## LaNiIn4 [Cmcm]
r2SCAN results
average volume per atom: 23 Å3/atom
experiment: volume = 22.78 Å³/atom (diffraction)

## Ba2Zn4Al3Sn [P-4m2]
r2SCAN results
average volume per atom: 23 Å3/atom